r2SCAN+D4 run on antimony trisulfide (R3̄m, No. 166), two-dimensional crystal, 2 layers finished: cleavage energy = 0.2 J/m²
PBE+D3(BJ) run on (101̄0)-oriented InAl₂N₃ surface (P3̄m1, No. 164), 13.1 Å film (remark: doubtful: it includes the strain energy of another functional's geometry) finished: surface energy σ = 3.3 J/m²
DFT-PBE run on ordered InAs₀.₄Sb₀.₆ (I4̄m2, No. 119) finished: lowest Γ-point phonon frequency excluding acoustic modes (imaginary reported as negative) = 36.83 1/cm
HSE06@PBE run on (112̄0)-oriented trigonal lithium niobate surface, 7.6 Å film finished: E_vac − E_CBM = 3.6 eV; vs experimental value: LiNbO3 (R3c): electron affinity = 1.5 eV
GFN1-xTB (tight binding) run on Sn₃GeSi₈ (Cm, No. 8) finished: volume per atom = 24 Å³/atom
SevenNet-l3i5 (machine-learned potential) run on WMoZn₆N₈ (Pm, No. 6) finished: G_VRH = 39.42 GPa, aggregate Young's modulus Y (VRH) = 107.1 GPa, largest normal-mode wavenumber at the simulation cell's Brillouin-zone center = 794.6 1/cm, ΔE_mix vs. Pmn21 Zn₃MoN₄ and Pmn21 Zn₃WN₄ = -0.561 meV atom⁻¹, ν_VRH = 0.358, longitudinal sound velocity v_l (polycrystalline) = 5.251 km s⁻¹
DFT (r2SCAN) run on (112̄0)-oriented MoSiC₂ surface (P3m1, No. 156), 9.3 Å film finished: surface energy σ = 2.0 J/m²
PBE+D3(BJ) run on GaIn₃P₂Sb₂ (Fmm2, No. 42) finished: ΔE_mix vs. P4̄m2 In₂PSb and P4̄m2 Ga₂PSb = 5.586 meV atom⁻¹
PET-MAD-S 1.6 (machine-learned potential) run on CuPt-ordered InAs₀.₅Sb₀.₅ (R3m, No. 160) finished: enthalpy of formation = -0.3 eV/atom
WC run on SnTi₂O₆ (C222, No. 21) finished: m_e* = 3.04 m₀
DFT-PBE run on (0 0 1)-oriented eta-Sn₄Au surface (Ccce, No. 68), 13.3 Å film finished: surface energy σ = 0.4 J/m²
DFT-PBEsol run on SnNa₈GeO₆ (P1, No. 1) finished: volume per atom = 16 Å³/atom
GFN1-xTB (tight binding) run on cubic boron arsenide finished: longitudinal sound velocity v_l (polycrystalline) = 7.778 km s⁻¹, aggregate shear-wave velocity V_S = 4.862 km s⁻¹, Debye temperature Θ_D from the average sound velocity = 677.2 K; vs experimental value: Debye temperature = 668 K (single crystal, calorimetric, low-temperature heat capacity)
PBE0@PBE run on Zr2GeSiO8 (I-4) finished: computed band gap = 7.0 eV
DFT-PBEsol run on CuZnO2 (P3m1), F substituting for O (next to 3 Cu and 1 Zn), 1 in 18 finished: a = 3.200 angstrom, c lattice constant = 5.265 angstrom, mean distance between the dopant and its 4 nearest neighbours = 2.212 angstrom, relative change in volume per atom = 1.311 %
DFT-PBEsol run on (0 0 1)-oriented orthorhombic barium cerate surface (Pnma, No. 62), 12.4 Å film finished: ionization potential (IP) = 5.1 eV
DFT-PBEsol run on Fe₃VTi₂ (P3̄m1, No. 164) finished: largest local magnetic moment (spin contribution) = 0.340 Bohr magnetons, Drude plasma energy ħω_p averaged over directions = 3.975 eV, intraband plasma energy for polarisation parallel to the basal plane = 3.898 eV, Drude ħω_p (c-axis component) = 4.125 eV, orientationally averaged ρλ figure of merit = 9.743 10⁻¹⁶ Ω m², resistivity–mean free path product in the basal plane = 10.10 10⁻¹⁶ Ω m²
vdW-DF-cx run on VBiC₂ (P3m1, No. 156), two-dimensional crystal, 2 layers finished: average DOS within approximately ±0.2 eV of the Fermi level = 0.523 states/eV per atom
BKS (force field) run on stishovite (silica) (P4₂/mnm, No. 136), (1 1 0) surface plane, 9.0 Å film finished: surface energy σ = 3.0 J/m²; vs experimental value: SiO2 (amorphous): mean surface energy = 0.259 J/m² (296 K, surface in air, HF solution calorimetry)
DFT (r2SCAN) run on ordered Ge₁.₅Si₁.₅N₄ (Imm2, No. 44), Va_Si⁰ center (4-fold site), 28-atom cell, from the pure elements (remark: doubtful: it includes the strain energy of another functional's geometry) finished: formation energy E_f = 9.1 eV
DFT (r2SCAN) run on 3R-tungsten disulfide, two-dimensional crystal, 4 layers (remark: doubtful) finished: ionization potential (IP) = 5.1 eV; vs experimental value: WS2 (R3m): ionisation energy = 5.74 eV (film, 1 layer)
HSEsol run on ordered Hf₀.₂₅Zr₀.₇₅O₂ (I4̄2m, No. 121), Zrᵢ⁰ center, 24-atom cell finished: computed width of the largest electronic gap close to E_F = 2.419 eV, computed occupied-unoccupied gap = 1.123 eV
PET-OMat-S (machine-learned potential) run on (0 0 1)-oriented ramsdellite manganese dioxide surface, 4.6 Å film (remark: not the ground state) finished: surface energy σ = 0.7 J/m²
DFT-PBE run on AlN (F-43m), (110) surface, 12.4 Å film finished: E_vac − E_CBM = 3.0 eV; vs experimental value: AlN (phase not stated): electron affinity = 1.9 eV (clean surface, approximate)